Simulation summary

## PbSi2CGe2 (P3m1), +3% biaxial strain in the (11-20) plane
WC results
mean atomic volume: 21.7 Å³ per atom

## BaSn2 (P63/mmc)
r2SCAN results
mean atomic volume: 36.1 Å³ per atom
expt.: BaSn2 (P-3m1): volume = 34.65 Å³/atom (293 K, diffraction)

## Ba4O3F (Pm-3m)
LDA results
mean atomic volume: 20.0 Å³ per atom

## In3NPAs (Cm)
PET-MAD-S 1.6 (machine-learned potential) results
mean atomic volume: 22.6 Å³ per atom

## In3B2As5 (Imm2)
LDA results
mean atomic volume: 20.9 Å³ per atom

## NaLi2AcP2 (P-3m1)
PBEsol results
mean atomic volume: 19.7 Å³ per atom

## RuOI2 (Immm)
optB88-vdW results
mean atomic volume: 25.4 Å³ per atom

## TaSi (Pnma), -1% uniaxial strain along [001]
HSEsol+SOC results
mean atomic volume: 14.8 Å³ per atom

## Rb2CaThTe4 (P2/m)
PBEsol results
mean atomic volume: 38.0 Å³ per atom

## Zn2ZrTi (P4mm)
HSE06 results
mean atomic volume: 17.4 Å³ per atom

## CrB-type VB, -1.6% uniaxial strain along [010]
HISS results
mean atomic volume: 8.6 Å³ per atom
expt.: unstrained VB (Cmcm): volume = 9.16 Å³/atom (295 K, diffraction)

## Co4AlIn2Ge (Pmmm)
PET-OMat-S (machine-learned potential) results
mean atomic volume: 13.8 Å³ per atom